Computed values

trigonal SnPb<sub>2</sub>Se<sub>3</sub> in P-3m1 was studied in PET-MAD-S 1.6 (machine-learned potential), where its atomic volume equals 29 Å³/atom. Within GGA-PBEsol, Ti2W3CN4 in P3m1 is found to have a unit-cell parameter a of 2.866 Å and a cell parameter along the c axis of 13.87 Å. A neutral vacant tin site (site 3 of 4) in trigonal ordered Sn<sub>0.5</sub>Ge<sub>0.25</sub>Si<sub>0.25</sub> in P3m1 (supercell of 32 atoms) was studied in WC, where its D(E) averaged from about 0.4 eV below to about 0.4 eV above E<sub>F</sub> equals 0.242 states/eV per atom. monoclinic Ga<sub>2</sub>Al<sub>4</sub>NP<sub>2</sub>As<sub>3</sub> in Cm was studied in r²SCAN, where its ⟨d<sub>NN</sub>⟩ for Ga equals 2.270 Å and its ⟨d<sub>NN</sub>⟩ for Al equals 2.124 Å. An aluminum dopant on a germanium site in orthorhombic GeSi<sub>2</sub>N<sub>4</sub> in Imma (site fraction 1/4) was studied in r²SCAN (remark: doubtful: it includes the strain energy of another functional's geometry), where its substitutional energy equals -1.7 eV. The (010) surface of monoclinic ordered In<sub>0.75</sub>Al<sub>0.25</sub>P<sub>0.5</sub>As<sub>0.5</sub> in Cm (4.1-Å-thick slab) was studied in PET-OMAD-S (machine-learned potential), where its surface energy equals 0.6 J m⁻². Within GGA-PBEsol, the (10-10) surface of rhombohedral ordered Sc<sub>0.5</sub>In<sub>0.5</sub>N in R-3m (3.8-Å-thick slab) is found to have a CBM depth below vacuum of 4.0 eV. Within GGA-PBEsol, the (11-20) surface of hexagonal Ni<sub>2</sub>AsBi in P-6m2 (3.8-Å-thick slab) is found to have an E<sub>vac</sub> − E<sub>F</sub> of 4.1 eV. Within PBE+D3(BJ), a neutral vacant tungsten site in trigonal WNbS<sub>2</sub>Se<sub>2</sub> in P3m1 (supercell of 24 atoms) is found to have a mean outward relaxation of the nearest neighbours around the defect of 0.015 Å and a maximum host-atom displacement Δr<sub>max</sub> of 0.113 Å. Within PW91, the (10-10) surface of hcp Al in P63/mmc (14.8 Å film) is found to have an E<sub>vac</sub> − E<sub>F</sub> of 4.5 eV. When Al (Fm-3m) is measured, the work function is 4.2 eV (average value). The (11-20) surface of hexagonal HgSbTe<sub>2</sub> in P-6m2 (5.2-Å-thick slab) was studied in GGA-PBE, where its average distance from each atom to its closest neighbor equals 2.787 Å, its z<sub>max</sub> − z<sub>min</sub> of the slab's atomic positions equals 3.174 Å and its minimum distance between any two atoms equals 2.754 Å. The (110) surface of RuFe2Ni3 in P4/mmm (5.3 Å film) was studied in GGA-PBEsol, where its E<sub>vac</sub> − E<sub>F</sub> equals 4.8 eV. rhombohedral scandium orthoaluminate in R32 was studied in GGA-PBEsol, where its atomic volume equals 10 Å³/atom. Experimentally, ScAlO3 (Pnma) has a volume of 9.30 Å³/atom (diffraction). Within SevenNet-l3i5 (machine-learned potential), tetragonal Sn<sub>2</sub>Co<sub>2</sub>Th in P4/nmm is found to have an atomic volume of 20 Å³/atom. cubic AlAgLi<sub>2</sub> in F-43m was studied in rSCAN, where its D(E) averaged from about 0.2 eV below to about 0.2 eV above E<sub>F</sub> equals 0.303 states/eV per atom and its average v<sub>F</sub> equals 10.57 10⁵ m/s. Within rev-vdW-DF2, a neutral vacant sulfur site (site 1 of 4) in monoclinic K<sub>2</sub>Sb<sub>4</sub>S<sub>7</sub> in C2/c (supercell of 26 atoms) is found to have a calculated widest band gap in the vicinity of the Fermi level of 0.826 eV and a calculated gap between the highest occupied and lowest unoccupied levels of 0.826 eV. The (100) surface of orthorhombic V<sub>3</sub>B<sub>4</sub> in Immm (7.4-Å-thick slab) was studied in GGA-PBEsol, where its D(E) averaged from about 0.2 eV below to about 0.2 eV above E<sub>F</sub> equals 0.439 states/eV per atom. Within r2SCAN+D3(BJ), a (100)-oriented film of AlGaO<sub>3</sub> (thickness ≈ 12 Å, indices referred to the ordered cell, In substituted for the outermost Al) is found to have a calculated band gap of 3.0 eV. The (010) surface of orthorhombic PtIrSi<sub>2</sub> in Pmc2<sub>1</sub> (18.1-Å-thick slab) was studied in GGA-PBEsol, where its D(E) averaged from about 0.2 eV below to about 0.2 eV above E<sub>F</sub> equals 0.173 states/eV per atom. Within r²SCAN, a (001)-oriented film of titanium(IV) oxide (slab thickness of about 9 Å) is found to have a valence band maximum below the vacuum level of 6.9 eV. Within PBE+D3, the (11-20) surface of Zn2STe in P3m1 (8.1 Å film) is found to have a valence band maximum below the vacuum level of 5.5 eV. Within HSE06@PBE, neutral interstitial aluminum in monoclinic W<sub>2</sub>AlLiO<sub>8</sub> in P2 (supercell of 24 atoms) is found to have a calculated widest band gap in the vicinity of the Fermi level of 2.462 eV, a calculated gap between the highest occupied and lowest unoccupied levels of 0.756 eV, a total magnetization of the cell of 1.001 μ_B and a maximum site-projected spin moment of 0.205 μ_B. The (100) surface of tetragonal Ti<sub>2</sub>LaKO<sub>6</sub> in I-42m (5.5-Å-thick slab) was studied in GGA-PBE, where its average distance from each atom to its closest neighbor equals 1.989 Å, its z<sub>max</sub> − z<sub>min</sub> of the slab's atomic positions equals 4.636 Å and its minimum distance between any two atoms equals 1.783 Å. Within r²SCAN, the (0001) surface of trigonal tin(IV) oxide in P3<sub>2</sub>21 (10.6-Å-thick slab) is found to have a CBM depth below vacuum of 5.6 eV. In the lab, SnO2 (P42/mnm) shows an electron affinity of 4.9 eV.